Simulation summary

compound	space group	case	theory	remark	result	expt.
Cu2SnP2(10-11) surface	P-3m1	slab thickness = 11.8 Å	r²SCAN	-	work function 4.53 eV	-
Cu3FeSe4	P-43m	Fe-site Cr (Cr_Fe), 1/4 substitution	PET-OMat-S (machine-learned potential)	-	substitutional energy -1.04 eV	-
InBiO2	-	(10-10) thin film, slab thickness of about 9 Å, indexed in the ordered cell, Bi atoms nearest the surface replaced with Au	HISS+SOC	doubtful	work function 4.04 eV	-
Sr2Pt8Sb5P7	P1	-	r²SCAN	doubtful: the gap is so narrow that the bands may be inverted	electron effective mass m* 0.30 m_0	-
Co5Te6(10-11) surface	R-3	slab thickness = 16.2 Å	SG4	-	work function 4.48 eV	-
In4N2AsSb	Pmm2	As-site P (P_As), 1/4 substitution	r²SCAN	-	lattice parameter along the a axis 3.849 Å; cell parameter along the b axis 8.055 Å; cell parameter along the c axis 5.781 Å; mean distance between the dopant and its 4 nearest neighbours 2.517 Å; relative change in volume per atom -0.663 %	-
Ba2Zr6O13	C2/m	neutral Li interstitial, 42-atom cell	r²SCAN	-	electronic DOS in a window of about ±0.4 eV centered on the Fermi energy 0.230 states/eV per atom	-
TaW3S2Se6	Pmm2	-	GFN1-xTB (tight binding)	-	electronic DOS in a window of about ±0.4 eV centered on the Fermi energy 0.408 states/eV per atom	-
SmScGe	I4/mmm	-	r²SCAN	-	electronic DOS in a window of about ±0.2 eV centered on the Fermi energy 1.600 states/eV per atom; spin polarization ratio near the Fermi energy 88.63 %; maximum local spin moment 5.693 μ_B	-
B-Nb2O5	C2/c	Y substituting for Nb, 1 in 8	vdW-DF	-	total spin moment m_s of the cell 2 μ_B; maximum local spin moment 0.666 μ_B	-
Ta2Ru3Rh3	Pm	-	HSEsol	-	electronic DOS in a window of about ±0.4 eV centered on the Fermi energy 0.595 states/eV per atom; E_mix (ref. TaRh3 and TaRu3, both P63/mmc) -28.56 meV atom⁻¹	-
Y2Ni4GeAs3	P-4m2	neutral missing Ni atom (V_Ni) (site 1 of 3), 30 atoms per supercell, pure elements as reference	PET-OMat-S (machine-learned potential)	-	E_f 0.68 eV	-
Hf3V2Se9Te	P3m1	Ga substituting for V (next to 6 Se), 1 in 6	r²SCAN	doubtful: it includes the strain energy of another functional's geometry	substitutional energy 1.32 eV	-
NbMo3S2Se6	P-6m2	-	HSE06+D3(BJ)	-	electronic DOS in a window of about ±0.4 eV centered on the Fermi energy 0.158 states/eV per atom	-
Sr2ScO3F(1 0 0) surface	P4/nmm	slab thickness = 10.1 Å	PBEsol	-	computed electronic band gap 2.75 eV	bulk Sr2ScO3F (K2MgF4-type layered perovskite, I4/mmm): band gap = 5.38 eV (powder, diffuse reflectance spectroscopy)
MnFe2Ni2	R-3m	(0001) surface, 8.0 Å film	r²SCAN	-	average nearest-neighbor distance 2.372 Å; film thickness measured between the outermost atomic centers 6.765 Å; closest atom–atom distance 2.230 Å	-